Simulation summary

When monoclinic Ga4Al2P5N (space group C2, no. 5) is calculated with DFT-r2SCAN, the lattice constant a is 5.303 angstrom, the lattice constant b is 15.72 angstrom and the c is 5.298 angstrom.
We ran DFT-r2SCAN on boron substituting for carbon in rhombohedral TiNbC2 (space group R-3m, no. 166) (substitution level 1/14) and found that its lattice constant a is 3.129 angstrom, its c is 15.28 angstrom, its average nearest-neighbor distance at the 6-coordinate dopant site is 2.238 angstrom and its volumetric strain based on volume per atom is 0.685 %.
When trigonal ordered In0.5Al0.5N (space group P3m1, no. 156) is calculated with DFT-PBEsol, the lattice constant a is 3.307 angstrom and the c is 5.449 angstrom.
When tetragonal HfNbO4 (space group P4/mmm, no. 123) is calculated with DFT-PBE, the lattice constant a is 3.576 angstrom, the c is 5.014 angstrom, the mass density is 8.684 g/cm3, the mean NN distance is 2.178 angstrom and the minimum nearest-neighbour distance is 2.175 angstrom.
When phosphorus substituting for oxygen in hexagonal HCaOCl (space group P63mc, no. 186) (x_P = 25%) is calculated with DFT-r2SCAN, the lattice constant a is 3.862 angstrom, the c is 10.99 angstrom, the average distance from the dopant atom to the nearest neighboring atom is 1.406 angstrom and the volumetric strain based on volume per atom is 11.59 %.
When NbW3Se8 (space group Pmm2) is calculated with r2SCAN+rVV10, the lattice constant a is 3.346 angstrom, the lattice constant b is 13.03 angstrom and the c is 5.795 angstrom.
When rutile HfO2 (space group P42/mnm) is calculated with DFT-PBEsol, the lattice constant a is 4.839 angstrom, the c is 3.215 angstrom, the mass density is 9.286 g/cm3, the mean NN distance is 2.087 angstrom and the minimum nearest-neighbour distance is 2.087 angstrom. In the lab, HfO2 (tetragonal, P42/nmc) shows a density of 10 g/cm³.
When mercury substituting for aluminum (site 2 of 4) in trigonal ScInAl2As4 (space group P3m1, no. 156) (x_Hg = 25%) is calculated with DFT (LDA), the lattice constant a is 4.109 angstrom, the c is 27.72 angstrom, the average nearest-neighbor distance at the 4-coordinate dopant site is 2.594 angstrom and the volumetric strain based on volume per atom is 2.003 %.
We ran DFT (LDA) on Ge4N4OS (space group Cm) and found that its lattice constant a is 5.714 angstrom, its lattice constant b is 9.858 angstrom and its c is 5.083 angstrom.
When 1T-niobium disulfide (biaxially strained by +1% in the (0001) plane) is calculated with PBE+D3(BJ), the lattice constant a is 3.350 angstrom and the c is 5.700 angstrom. In the lab, NbS2 (P-3m1) shows a = 3.42, c = 5.938 Å (film, 293 K, synchrotron powder XRD).
We ran DFT-PBE on a nanosheet of BiSbSeTe2 and found that its lattice constant a is 4.277 angstrom, its lattice constant b is 7.424 angstrom, its mean NN distance is 2.992 angstrom, its distance between the outermost atomic planes is 7.205 angstrom and its average distance from Bi to its 6 nearest neighbors is 3.079 angstrom.
We ran DFT-PBEsol on Ge2SiC (space group Pmn21) and found that its lattice constant a is 3.093 angstrom, its lattice constant b is 8.086 angstrom, its c is 4.802 angstrom, its mass density is 5.125 g/cm3, its mean NN distance is 2.067 angstrom and its minimum nearest-neighbour distance is 1.865 angstrom.